Computed values

Formula & Symmetry & System & Method & Remark & Volume [Å³ per atom] & observed \\
\hline
VCrWO$_6$ & P4$_2$/mnm & configurationally random alloy & r2SCAN+U & - & 11 & - \\
Pb$_{0.733}$Ru$_{0.267}$Te & Fm$\bar{3}$m & configurationally random alloy & r2SCAN+rVV10 & The cell didn't keep the structure that is given, since its atoms moved up to 1.6 Å from their sites and it was strained by 4%, so its values are those of a distorted form & 30 & - \\
rhombohedral PtSe$_2$ & R$\bar{3}$m & - & r2SCAN+rVV10 & - & 22 & PtSe2 (P-3m1): volume 20.18 Å³/atom (diffraction) \\
Mg0.125Zn0.875SiP2 & I-42d & random alloy & r²SCAN & - & 19 & - \\
W$_{0.5}$Mo$_{0.5}$S$_2$ & P6$_3$/mmc & configurationally random alloy & r2SCAN+rVV10 & - & 18 & - \\
BaZr$_{0.095}$Sn$_{0.905}$O$_3$ & Pm$\bar{3}$m & configurationally random alloy & r²SCAN & - & 14 & - \\
monoclinic Gd$_2$ZnO$_4$ & C2/m & - & r²SCAN & - & 15 & - \\
Gd$_{0.375}$Y$_{0.625}$AlO$_3$ & Pnma & configurationally random alloy & r²SCAN & - & 10 & - \\